Computed values

ordered BiSbSe0.5S0.5Te2, ultrathin sheet
functional: GGA-PBE
cell length a: 4.270 Å
unit-cell parameter b: 7.394 Å
distance between the outermost atomic planes: 7.395 Å

copper hafnium antimonide CuHf<sub>2</sub>Sb<sub>3</sub> (P-4m2, #115)
functional: GGA-PBE
cell length a: 3.919 Å
c lattice constant: 8.575 Å
lab value: a = 3.922, c = 8.595 Å (diffraction)

Li2PdAl (F-43m), Hg substituting for Al, 1 in 8
functional: GGA-PBE
cell length a: 6.140 Å
average distance from the impurity site to the 8 nearest atoms: 2.743 Å
relative change in volume per atom: 1.899 %

β-cristobalite SiO<sub>2</sub> (I-42d, #122), oxygen-site fluorine, 1 in every 16 substituted
functional: GGA-PBE
cell length a: 5.076 Å
c lattice constant: 7.509 Å
average distance from the impurity site to the 2 nearest atoms: 1.870 Å
relative change in volume per atom: 3.624 %

niobium sulfide Nb<sub>2</sub>S<sub>5</sub> (C2, #5)
functional: GGA-PBE
cell length a: 10.35 Å
unit-cell parameter b: 6.636 Å
c lattice constant: 7.270 Å
density: 3.050 g/cm3
⟨d<sub>NN</sub>⟩: 2.296 Å
β (conventional cell): 131.0 degrees

NaCl-type LaAs, lanthanum-site zirconium, 1 in every 27 substituted
functional: GGA-PBEsol
cell length a: 6.082 Å
average distance from the impurity site to the 6 nearest atoms: 2.854 Å
relative change in volume per atom: -1.412 %

A15 V<sub>3</sub>Ir, iridium-site iron, 1 in every 8 substituted
functional: LDA
cell length a: 4.681 Å
average distance from the impurity site to the 12 nearest atoms: 2.573 Å
relative change in volume per atom: -1.061 %

TiNbSi4 (Amm2)
functional: GGA-PBEsol
cell length a: 3.577 Å
unit-cell parameter b: 3.524 Å
c lattice constant: 13.58 Å

gallium aluminum arsenide GaAl<sub>3</sub>As<sub>4</sub> (Amm2, #38)
functional: GGA-PBEsol
cell length a: 4.025 Å
unit-cell parameter b: 8.043 Å
c lattice constant: 11.36 Å

Na<sub>4</sub>Br<sub>3</sub>Cl (Pm-3m, #221), bromine-site tellurium, 8.33% Te-doped
functional: GGA-PBE
cell length a: 6.012 Å
average distance from the impurity site to the 6 nearest atoms: 3.125 Å
relative change in volume per atom: 2.324 %

PbSi<sub>4</sub>C<sub>5</sub> (I-4, #82)
functional: GGA-PBEsol
cell length a: 7.132 Å
c lattice constant: 4.536 Å

tungsten molybdenum silicide W<sub>3</sub>MoSi<sub>8</sub> (Pmmm, #47)
functional: GGA-PBE
cell length a: 3.227 Å
unit-cell parameter b: 6.458 Å
c lattice constant: 7.875 Å

orthorhombic PtGe
functional: GGA-PBE
cell length a: 5.822 Å
unit-cell parameter b: 3.744 Å
c lattice constant: 6.182 Å
density: 13.20 g/cm3
⟨d<sub>NN</sub>⟩: 2.510 Å
closest atom–atom distance: 2.510 Å
lab value: a = 5.719, b = 3.697, c = 6.084 Å (diffraction, on the paper's own axes)

Ti4Al2CN (P-3m1), Ga substituting for Al, 25% Ga
functional: GGA-PBEsol
cell length a: 3.010 Å
c lattice constant: 13.45 Å
average distance from the impurity site to the 12 nearest atoms: 2.894 Å
relative change in volume per atom: -0.475 %

hafnium titanium niobium nitride HfTi<sub>3</sub>NbN<sub>5</sub> (Imm2, #44)
functional: r²SCAN
cell length a: 3.067 Å
unit-cell parameter b: 4.348 Å
c lattice constant: 15.35 Å
density: 7.868 g/cm3
⟨d<sub>NN</sub>⟩: 2.145 Å
mean interatomic distance between titanium and its 6 nearest neighbouring atoms: 2.163 Å

Mo-Ru compound MoRu<sub>5</sub> (P-6m2, #187), ruthenium-site cobalt (site 3 of 3), 5% Co-doped
functional: LDA
cell length a: 2.684 Å
c lattice constant: 12.78 Å
average distance from the impurity site to the 12 nearest atoms: 2.623 Å
relative change in volume per atom: -0.887 %

cadmium zirconium oxide CdZrO<sub>3</sub> (R32, #155)
functional: GGA-PBEsol
cell length a: 5.582 Å
c lattice constant: 14.70 Å
density: 6.321 g/cm3
⟨d<sub>NN</sub>⟩: 2.121 Å
mean interatomic distance between zirconium and its 6 nearest neighbouring atoms: 2.112 Å

Nb-Ru-Al compound NbRu<sub>2</sub>Al (P4/mmm, #123), aluminum-site gallium, 12.5% Ga-doped
functional: LDA
cell length a: 3.065 Å
c lattice constant: 6.001 Å
average distance from the impurity site to the 8 nearest atoms: 2.618 Å
relative change in volume per atom: 0.100 %

TiP2O7 (Pa-3)
functional: GGA-PBEsol
cell length a: 8.163 Å
lab value: a = 7.8 Å (K6_1)

Mo-Co-Ni compound Mo<sub>2</sub>Co<sub>2</sub>Ni (I4/mmm, #139), cobalt-site zinc, 1 in every 10 substituted
functional: GGA-PBEsol
cell length a: 2.598 Å
c lattice constant: 18.41 Å
average distance from the impurity site to the 12 nearest atoms: 2.594 Å
relative change in volume per atom: 0.776 %

Pt4S3Se3Te2 (Pm)
functional: PBE+D3(BJ)
cell length a: 4.944 Å
unit-cell parameter b: 3.764 Å
c lattice constant: 13.01 Å

lithium palladium oxide Li<sub>2</sub>PdO<sub>2</sub> (Immm, #71)
functional: GGA-PBEsol
cell length a: 2.988 Å
unit-cell parameter b: 3.776 Å
c lattice constant: 9.077 Å
density: 4.939 g/cm3
⟨d<sub>NN</sub>⟩: 1.951 Å
closest atom–atom distance: 1.933 Å
lab value: a = 2.975, b = 3.74, c = 9.354 Å (diffraction, on the paper's own axes), density = 4.85 g/cm³ (Li2CuO2 type, single crystal, X-ray density, single-crystal X-ray diffraction)

calcium silicide CaSi<sub>2</sub> (C2/m, #12), calcium-site strontium, 1 in every 12 substituted
functional: r²SCAN
cell length a: 6.656 Å
unit-cell parameter b: 3.843 Å
c lattice constant: 5.759 Å
average distance from the impurity site to the 8 nearest atoms: 3.155 Å
relative change in volume per atom: 0.972 %

AlSb, (110) film, about 9 Å thick
functional: GGA-PBEsol
cell length a: 4.353 Å
unit-cell parameter b: 6.155 Å
⟨d<sub>NN</sub>⟩: 2.658 Å
distance between the outermost atomic planes: 7.152 Å

Pt-Cu-Al compound PtCuAl<sub>2</sub> (P4mm, #99), platinum-site nickel, 1 in every 8 substituted
functional: r²SCAN
cell length a: 2.796 Å
c lattice constant: 7.216 Å
average distance from the impurity site to the 12 nearest atoms: 2.650 Å
relative change in volume per atom: -1.132 %

h-MgO
functional: GGA-PBE
cell length a: 3.517 Å
c lattice constant: 4.230 Å

Fe-Ni compound Fe<sub>3</sub>Ni<sub>2</sub> (P4/mmm, #123), iron-site cobalt (site 3 of 4), 8.33% Co-doped
functional: GGA-PBEsol
cell length a: 2.445 Å
c lattice constant: 18.07 Å
average distance from the impurity site to the 12 nearest atoms: 2.464 Å
relative change in volume per atom: 0.090 %

CdMg<sub>7</sub>S<sub>6</sub>Te<sub>2</sub> (P3m1, #156), magnesium-site gold (site 3 of 7), 14.3% Au-doped
functional: GGA-PBEsol
cell length a: 4.105 Å
c lattice constant: 27.25 Å
average distance from the impurity site to the 4 nearest atoms: 2.611 Å
relative change in volume per atom: -1.356 %

In3Ga5Sb8 (Pm)
functional: GGA-PBE
cell length a: 7.819 Å
unit-cell parameter b: 4.509 Å
c lattice constant: 14.95 Å

Ge<sub>4</sub>STe<sub>3</sub> (Pm, #6), tellurium-site arsenic (site 2 of 3), 16.7% As-doped
functional: GGA-PBEsol
cell length a: 4.187 Å
unit-cell parameter b: 4.030 Å
c lattice constant: 11.34 Å
average distance from the impurity site to the 6 nearest atoms: 2.822 Å
relative change in volume per atom: -4.129 %

Zr-Al compound Zr<sub>3</sub>Al, (111)-cut slab, ca. 8 Å thick
functional: GGA-PBE
cell length a: 6.196 Å
⟨d<sub>NN</sub>⟩: 3.016 Å
distance between the outermost atomic planes: 5.013 Å

Ta-Al compound Ta<sub>3</sub>Al<sub>5</sub> (Pmmm, #47), biaxially strained by +1.2% in the (010) plane
functional: GGA-PBE
cell length a: 3.909 Å
unit-cell parameter b: 4.038 Å
c lattice constant: 8.397 Å